Calculated properties

Within SCAN, Co2Al3Ga [Pn-3m] is found to have a density of states within about 0.4 eV of the Fermi level of 0.578 states/eV per atom.
Within BEEF-vdW, Ir2NiO6 [P4_2/mnm] is found to have a computed band gap of 0.00 eV.
The (10-10) surface of CaCu2Si [R-3m] (4.7 Å film) was studied in PBEsol, where its computed band gap equals 0.00 eV.
Within r2SCAN, P substituting for O (3-fold site) in BaNiSe2O8 [R-3] (1 in 32) is found to have a lattice constant a of 5.079 Å, a lattice constant c of 22.80 Å, a mean distance from the doped site to its nearest neighbour of 1.789 Å and a change in volume per atom of 2.345 %.
Within HSE06, SrAgZn [P-62m] is found to have a density of states within about 0.4 eV of the Fermi level of 0.536 states/eV per atom.
Within HSE06, a neutral platinum vacancy (VPt) (4-fold site) in Ba2Pt3AuGa4 [P-4m2] (30-atom supercell, elemental reference states) (remark: doubtful: it includes the strain energy of another functional's geometry) is found to have a formation energy of 1.55 eV.
Within r2SCAN, NbMn4P2(001) [P4_2/mnm] (film thickness 7.2 Å) is found to have a mean distance to the nearest neighbour of 2.227 Å, a distance between the film's outermost nuclei of 5.684 Å and a shortest distance between two atoms of 2.016 Å.
Within optB88-vdW, a neutral selenium vacancy (VSe) (site 2 of 3) in Pb5SSe3Te [Cm] (calculated in a cell of 30 atoms) is found to have a computed widest gap near the Fermi level of 0.400 eV and a computed gap between filled and empty levels of 0.400 eV.
LaZnAsN [P6_3mc] was studied in PBEsol, where its volume equals 19.8 Å³ per atom.
A neutral Co-on-Ru antisite (next to 4 Co, 2 Ge, 2 Ru and 6 Si) in Ru3Co3Ge2Si4 [Amm2] (36-atom cell) was studied in r2SCAN, where its mean outward shift of the defect site's first shell of neighbours equals -0.037 Å and its largest shift of a host atom equals 0.063 Å.
Within r2SCAN, the (11-20) surface of NaCrSe2 [R3m] (7.4 Å film) is found to have a magnetic moment of 0.75 μB per atom.
Within r2SCAN, NbFeIrAl(110) [F-43m] (film thickness 6.4 Å) is found to have a work function of 4.57 eV.
Fe2P-type Pt2Ge was studied in WC, where its density of states within about 0.4 eV of the Fermi level equals 0.242 states/eV per atom.
A (10-11)-cut slab of Na2Li2PbSb2 (thickness t ≈ 8 Å (ordered-cell indices)) was studied in HSEsol, where its computed band gap equals 0.71 eV.
C15 TmIr2 was studied in PBEsol, where its lattice constant a equals 7.458 Å. In experiments on TmIr2 (Fd-3m), a = 7.478 Å (diffraction).
Within r2SCAN, the (100) surface of InGa3Al2N6 [C2] (4.8 Å film) is found to have a surface energy of 2.21 J/m².
Within PBEsol, CsZnInP2 [C2/m] (remark: without LO-TO splitting) is found to have a highest zone-center phonon of 336 cm⁻¹.
C substituting for N (site 1 of 4) in Hf3Ti4N7 [R-3m] (14.3% C) was studied in optPBE-vdW, where its density of states within about 0.4 eV of the Fermi level equals 0.357 states/eV per atom.
A lead atom occupying a silicon lattice site (PbSi) (next to 4 Mn and 1 Si) in MnFeSi4 [P4/mmm] (1/36 substitution) was studied in r2SCAN, where its density of states within about 0.4 eV of the Fermi level equals 0.307 states/eV per atom, its spin polarisation near the Fermi level equals -4.63 % and its largest spin moment on one atom equals 1.272 μB.
Within MACE-MPA-0 (machine-learned potential), neutral manganese on the scandium site (MnSc) in Sc2MnNi2 [C2/m] (30-atom supercell, elemental reference states) is found to have a formation energy of 1.37 eV.
Within vdW-DF-cx, a neutral lanthanum vacancy (VLa) (site 2 of 2) in La3Rh9P2 [P-3m1] (28-atom supercell, elemental reference states) (remark: doubtful: it includes the strain energy of another functional's geometry) is found to have a formation energy of 6.47 eV.
A lead atom occupying a silver lattice site (PbAg) (next to 8 Ag and 4 Ga) in Ag6GaSn [P4/mmm] (1/24 substitution) was studied in HSE06 (remark: doubtful), where its density of states within about 0.4 eV of the Fermi level equals 0.264 states/eV per atom.
Cu2GaBS4 [Ama2] was studied in PET-MAD-S 1.6 (machine-learned potential), where its shear modulus (Hill average) equals 41.25 GPa, its Young's modulus (Hill average) equals 106.9 GPa, its highest zone-centre vibration of the computed cell equals 704.6 cm⁻¹, its Poisson's ratio (Hill average) equals 0.296, its longitudinal speed of sound in a polycrystal equals 5.777 km/s and its transverse speed of sound in a polycrystal equals 3.110 km/s.
Within r²SCAN+D3(BJ), a sheet of NbTe3 [Cmcm] (1 layer) is found to have a cleavage energy of 0.55 J/m².
Within PBEsol, a neutral La-on-Sc antisite in La2ScZrAs4 [P2/m] (32-atom cell) is found to have a density of states within about 0.4 eV of the Fermi level of 0.294 states/eV per atom.
Nb3S [Pm-3n] was studied in MS-PBEl, where its density of states within about 0.4 eV of the Fermi level equals 0.534 states/eV per atom.
CdZn4S2Te3(010) [Cm] (film thickness 8.3 Å) was studied in r²SCAN+D3(BJ)-ATM, where its electron affinity equals 3.38 eV.
A carbon atom occupying a sulfur lattice site (CS) (6-fold site) in Bi3TeS2 [P-3m1] (1/12 substitution) was studied in LDA, where its computed gap between filled and empty levels equals 0.000 eV.
A neutral magnesium interstitial (Mg_i) in RbMgH2F [P4/mmm] (calculated in a cell of 40 atoms) was studied in DD-r²SCANH (remark: doubtful), where its computed widest gap near the Fermi level equals 2.970 eV.
Within HSE06, FrVTe2(001) [C2/c] (film thickness 8.5 Å) is found to have a magnetic moment of 0.50 μB per atom.
A neutral C interstitial in Ti4TaC4 [I4/m] (36-atom cell) was studied in r²SCAN+SOC, where its density of states within about 0.4 eV of the Fermi level equals 0.287 states/eV per atom.
MnSn4Te2Se3 [Cm] was studied in r2SCAN (remark: doubtful: the gap is so narrow that the bands may be inverted), where its hole mass (harmonic mean over directions) equals 0.213 m_e.